Simulation summary

harmonic transition-state theory on rev-vdW-DF2 gives the reaction Mo(NH2)F3* → Mo(HF)(NH)F2* on Mo/N-terminated β-Mo2N(001) (remark: this method missed its lab check on barriers; only an estimate, as no saddle converged) a log10 k<sub>fwd</sub> (s⁻¹) at 200 °C of -7.8, a log10 k<sub>fwd</sub> (s⁻¹) at 300 °C of -3.9, a log10 k<sub>fwd</sub> (s⁻¹) at 400 °C of -1.1 and a lg(k<sub>rev</sub>/s⁻¹) at 300 °C of 13.1.
PBEsol ΔSCF on r2SCAN+rVV10 geometries predicts that a surface O atom (bonded to Si, and to Si of the adsorbate; 0.1 Å above the adsorbate-free surface's top heavy atom) beside the adsorbed product of the step O-Si(SiCl3)Cl2* + H2O → O-Si(SiCl3)Cl(OH)* + HCl (earlier: Si2Cl6 binds at O-H and loses Cl as HCl; SiCl3 = trichlorosilyl) on SiO<sub>2</sub>(101) (α-cristobalite, single SiOH: 4.9 nm⁻²) (coverage 0.61 per nm²) (remark: its lab check passed, but had no case like this; the product may have lower forms) has an O 1s binding energy (referenced to the vacuum level of the adsorbate-free surface, calibrated to one measured line) of 538.06 eV and an O 1s binding energy shift relative to the substrate peak of 0.12 eV.
r2SCAN ΔSCF on r2SCAN+rVV10 geometries gives an N atom (bonded to 2 C, and to Ti of the surface) of intact adsorbed pyridine on bare TiN(100) (coverage 0.86 per nm²) (remark: not checked against measurements) a core-level N 1s binding-energy shift (relative to N bonded to 2 C in gaseous pyridine, after adding the adsorbate-free surface's work function) of -3.97 eV, an initial-state part of the N 1s shift (relative to N bonded to 2 C in gaseous pyridine, after adding the adsorbate-free surface's work function) of -1.01 eV and a final-state (screening) part of the N 1s shift (relative to N bonded to 2 C in gaseous pyridine, after adding the adsorbate-free surface's work function) of -2.96 eV.
ωB97M-V//ωB97X-D3(BJ) gives the gas-phase dissociation NbO(OH)3 → NbO(OH)2 + OH (remark: not checked against measurements) a bond dissociation energy (BDE) at 0 K of 5.07 eV.
scalar-relativistic r2SCAN predicts that an isolated pair of neutral F and Os atoms (lowest electronic state found, spin-unrestricted) has a ⟨S²⟩ at 0.5 Å of 3.76, a ⟨S²⟩ at 0.6 Å of 3.76, a ⟨S²⟩ at 0.7 Å of 0.77, a ⟨S²⟩ at 0.8 Å of 0.76, a ⟨S²⟩ at 0.9 Å of 0.76 and a ⟨S²⟩ at 1 Å of 0.76.
rev-vdW-DF2//r2SCAN+rVV10 predicts that MoO<sub>2</sub>Cl<sub>2</sub> on the fully Si–Cl terminated Si(111) surface (coverage 0.87 per nm², intact) (remark: not checked against measurements) has an adsorption energy (negative if bound) of -0.27 eV.
B2GP-PLYP-D3(BJ)//ωB97X-D3(BJ) gives the dissociation of Si(CF<sub>3</sub>)Cl into Si(CF<sub>3</sub>) and Cl in the gas phase (remark: not checked against measurements) a bond dissociation energy (BDE) at 0 K of 4.42 eV.
transition-state theory on r2SCAN+rVV10 (no better than guessing on published processes) gives the initial uptake of HfCl4 after the inhibitor acetic acid (100 Pa; a full layer wherever it stays) on TiN(111) bearing a full monolayer of O on the next N sites, one third of them capped with H, vs. amorphous SiO<sub>2</sub> at 4.1 OH/nm² (precursor at 10 Pa) (remark: this method missed its lab check on sticking probabilities; first steps on ideal surfaces, not a film's selectivity; one patch of a glass that a learned potential made; the slab has a lower form; this approach missed its lab check on selectivity; uptake on SiO2 may be too low; uptake on oxidised TiN is rough) a log10 of the uptake rate ratio, surface-oxidized TiN versus SiO<sub>2</sub>, 250 °C of 2.9.
DFT (r2SCAN) gives polar Pca2₁ HfO<sub>2</sub> containing Dy on 12.5% of cation sites together with compensating O-site vacancies on 3.12% of O sites (stress-free, one quasi-random Hf28Dy4O62 cell, uniform polarization reversal through the tetragonal structure) (remark: not checked against measurements) an energy barrier for polarization reversal of 43.5 meV per formula unit, a ΔE between final and initial polarization states, E<sub>final</sub> − E<sub>initial</sub>, with dopants kept on their original sites of 37.4 meV per formula unit and a spontaneous polarisation along c, taken as half the switched charge of 36.6 μC/cm2.
PBEsol + Landauer transport predicts that the Ta-terminated rock-salt TaN(111) / bcc W(110) junction (listed from the bottom up, matched at 5:6 surface cells, strained by up to 1%, each crystal's close-packed rows turned from the last one's by 19°) (remark: the same calculation in r2SCAN missed its lab check on sharp joins of pure metals; an idealized interface) has a specific resistance (resistance × area) of 1.67 fΩ m², an average reflection probability for electrons incident from the lower TaN of 76.4 %, an average probability that an electron coming from the upper W is reflected of 56.3 % and a Landauer G/A of 0.3974 ×10¹⁵ S/m².
DFT (r2SCAN) gives MoSi2 (I4/mmm) a formation enthalpy of -0.5 eV per atom. Experiment gives it a formation enthalpy of -132 kJ/mol (298 K, Knudsen effusion).
PBE0-D3(BJ)/SMD//B3LYP-D4 with no outer waters predicts that the aqueous conversion of [Pb(C2H4NO2)(H2O)3]⁺ (roughly square pyramidal, singlet, ligand bound by 1 amine N and 1 carboxyl O) to [Pb(C2H4NO2)(H2O)]⁺ (trigonal pyramidal, singlet, ligand bound by 1 amine N and 1 carboxyl O) (balanced by liquid water; ligand, in any protonation state: glycinate) (remark: not checked against measurements) has a standard Gibbs energy change at 25 °C of -10.0 kJ mol⁻¹.
HSE06 on r2SCAN geometries gives Bi-doped 3C-SiC (F-43m) with 3.7% of the C sites substituted (1.8×10²¹ cm⁻³) (periodic array of neutral dopants, at the undoped r2SCAN lattice, no spin-orbit coupling) (remark: not checked against measurements) an impurity scattering potential for electrons (rms matrix element times cell volume) at q = 0.96 Å⁻¹ and 0.89 eV from the conduction band edge of 150 eV Å³.
HSE06 ΔSCF on r2SCAN+rVV10 geometries predicts that a C atom (bonded to 3 H and C; 2.1 Å above the adsorbate-free surface's top heavy atom) of intact adsorbed InEt3 on bare non-crystalline InGaZnO<sub>4</sub> (coverage 0.86 per nm²) (remark: not checked against measurements; one small patch, and a learned potential made the glass; at best metastable, as a reacted form is lower) has a core-level C 1s binding-energy shift (relative to C bonded to 3 H and C in gaseous InEt3) of -0.20 eV.
r2SCAN+rVV10 predicts that polar Pca2₁ ZrO<sub>2</sub> containing Gd on 12.5% of cation sites together with compensating O-site vacancies on 3.12% of O sites ((111) film at +2% biaxial strain, one quasi-random Zr28Gd4O62 cell, single domain, axis 1 the long one and 3 along the polarization as counted from fluorite) (remark: the polar phase is strongly distorted; a more distorted form of the stress-free polar phase is lower; functionals disagree widely) has a clamped-ion term e33^(0) of 0.49 C m⁻² and an e33^int of -0.82 C m⁻².
optB88-vdW//r2SCAN+rVV10 gives the reaction [C4H10N]* + HfCp(NMe2)3 → NMe2* + [C4H10N]Hf(C5H5)(NMe2)2 (HfCp(NMe2)3 = (cyclopentadienyl)tris(dimethylamido)hafnium) at a full inhibitor layer of butylamine (bound by BuNH2 + OH* → C4H10N* + H2O; 4.2 per nm²), less one molecule per cell, on amorphous HfO<sub>2</sub> with 6.7 OH per 100 Å² of surface (1.19 nm² cell) (remark: not checked against measurements; in the adsorbed product the ligand only bridges to the surface; one patch of a glass that a learned potential made) a ΔE, separated reactants → adsorbed products of -0.08 eV.